Simulation summary

compound; space group; case; theory; average volume per atom [Å^3/atom]; experiment
HfGe3O8; Amm2, no. 38; -; MACE-MPA-0 (machine-learned potential); 11.0; -
NaLaHf2Se6; Amm2, no. 38; -; MACE-MPA-0 (machine-learned potential); 28.3; -
BaFeF4; Cmc2_1, no. 36; spins ferromagnetic; PBE; 16.0; BaFeF4 (Cmc21): volume 15.33 Å³/atom (diffraction)
LiAlBiNbO6; Pm, no. 6; -; MACE-MPA-0+D3(BJ) (machine-learned potential); 12.2; -